Computed values

crystal	symmetry	system	functional	remark	electron affinity (EA) [eV]	observed
MgO	Fm-3m	(110) surface, 6.0 Å film	PBEsol	-	2.74	MgO (Fm-3m): electron affinity 1 eV
wurtzite AlAs	P63mc	(10-10) surface, 13.9 Å film	rev-vdW-DF2	-	3.96	AlAs (zincblende, F-43m): electron affinity 3.5 eV (298 K)
In₂AlAs₃ (11-20) surface	No. 156	4.2 Å film	PBEsol	-	3.67	-
ZnS	-	(10-10)-oriented slab, about 10 Å thick, with Te for the outermost S	HSE06@PBE	-	3.32	-
anatase-type ZrO₂ (100) surface	-	8.1 Å film	HSE06@PBE	-	2.23	ZrO2 (phase not stated): electron affinity 2.07 eV
3R-MoSe₂	No. 160	two-dimensional (2D) nanosheet, 2 layers	HSE06@PBE	doubtful	3.61	-
GeSi₅ (11-20) surface	No. 156	3.9 Å film, hydrogen-capped	LDA	-	2.88	-
Bi2Sb2S3Te3	-	Ti substituting for Sb (6-fold site) in a sheet, 1 in 4	PBE	doubtful	4.86	-
MgSnN₂ (11-20) surface	No. 156	5.1 Å film	LAK	-	4.76	-
rhombohedral MoS₂	-	two-dimensional (2D) nanosheet, 1 layer	r²SCAN+rVV10	-	4.23	MoS2 (P63/mmc): electron affinity 4 eV
TaNO	C2/m	(001) surface, 12.8 Å film	PBEsol	-	4.47	-
InGaSe2	-	sheet	r²SCAN	doubtful	4.51	-
Bi2Te3	R-3m	sheet, 2 layers	TPSS	-	4.41	Bi2Te3 (R-3m): electron affinity 5.2 eV
ordered K₀.₈Na₀.₂Cl (100) surface	No. 12	6.4 Å film	PBE	-	1.95	-
GaSe	P-6m2	sheet, 3 layers	HSE06@PBE	-	3.72	GaSe (phase not stated): electron affinity 3.35 eV
HgTe	-	(110)-oriented slab, about 12 Å thick, with Se for the outermost Te	LDA	-	5.06	-
WSSe	No. 164	two-dimensional (2D) nanosheet, 3 layers	PBE+D3(BJ)	doubtful	3.56	-
B1 BaSe (001) surface	-	9.8 Å film	HSE06@PBE	-	2.05	BaSe (cubic, Fm-3m): electron affinity 0.95 eV (298 K)
Zn2SeTe	R3m	(11-20) surface, 8.3 Å film	PBE+D3	-	3.24	-
NiClI	No. 160	two-dimensional (2D) nanosheet, 1 layer	optB88-vdW	doubtful	4.80	-
beta-Si₃N₄ (0001) surface	-	7.3 Å film	LDA	-	4.15	Si3N4 (amorphous): electron affinity 2.1 eV
SiSn	P3m1	(11-20) surface, 6.4 Å film, hydrogen-capped	PBEsol	-	3.32	-
baddeleyite-type NbNO (010) surface	-	10.0 Å film	vdW-DF-cx	-	2.12	-
NaCl-type YbS (001) surface	-	14.1 Å film	SCAN	4f levels left out	2.96	-
orthorhombic GeS	-	two-dimensional (2D) nanosheet, 2 layers	vdW-DF-cx	-	3.58	GeS (Pnma): electron affinity 4.11 eV (photoemission ionisation energy minus band gap)
hexagonal ZnTe (11-20) surface	No. 186	4.4 Å film	HSE06@PBE	-	2.70	ZnTe (F-43m): electron affinity 3.5 eV (approximate value)
MoTe2	-	sheet	WC	-	3.77	-
ordered CdS₀.₅Se₀.₅ (11-20) surface	No. 156	8.4 Å film	optB86b-vdW	-	4.38	-
K₂PdC₂ (11-20) surface	No. 164	10.4 Å film	WC	-	1.51	-
In₃P₂Sb (010) surface	No. 44	19.3 Å film	rSCAN	-	4.23	-
LuSc₂N₃ (10-10) surface	No. 164	11.2 Å film	WC	-	3.59	-
ZrPtS₂Se₂	-	substitutional I on the S site (next to 1 Pt and 2 Zr) in a sheet, 8.33% I	PBEsol	doubtful	5.36	-